Computed values

Formula, Space group, Functional, Remark, ΔH_f [eV atom⁻¹], observed
HfSiO4, I-4m2, DFT (PBEsol), -, -2.98, "HfSiO4 (I41/amd): formation enthalpy -2050 kJ/mol (powder, 298 K, drop solution calorimetry)"
In4AlBi2Sb3, P1, DFT (PBEsol), -, -0.02, -
orthorhombic VTiMo2Te8, "Pmm2, #25", DFT-LDA, doubtful: it includes the strain energy of another functional's geometry, -0.32, -
cubic MgPd2Al, "Fm-3m, #225", PET-OMat-S (machine-learned potential), -, -0.82, -
hexagonal TaZr3C2N2, "P-6m2, #187", SCAN, doubtful: it includes the strain energy of another functional's geometry, -1.34, -
orthorhombic HfTi2PtAu2Al3, "Amm2, #38", TM, -, -0.62, -
Mg3ZnSe2Te2, R3m, PET-OMat-S+D3(BJ) (machine-learned potential), -, -0.89, -
monoclinic GaAl3As2PSb, "Pm, #6", DFT (r2SCAN), -, -0.47, -
tetragonal Ga2Al2B3As7, "I-4m2, #119", DFT (PBEsol), -, -0.04, -
orthorhombic YAlO3 (yttrium orthoaluminate), "Imma, #74", DFT (PBEsol), -, -3.40, "YAlO3 (perovskite, Pnma): formation enthalpy -1813.4 kJ/mol, or -3.7589 eV/atom (298 K)"
cubic Cs2KRhH6, "Fm-3m, #225", DFT (r2SCAN), -, -0.39, -
orthorhombic TiPtPd2, "Cmcm, #63", hybrid DFT (HSE06), doubtful: it includes the strain energy of another functional's geometry, -0.86, -
hexagonal BiTeF, "P6_3mc, #186", SOGGA, -, -1.09, -
triclinic Y4AlGa3O12, "P-1, #2", hybrid DFT (HSE06), -, -3.01, -
tetragonal CuSnAs2, "I-42d, #122", MACE-MPA-0 (machine-learned potential), -, -0.03, -
orthorhombic In3PAs2, "Imm2, #44", DFT (r2SCAN), -, -0.38, -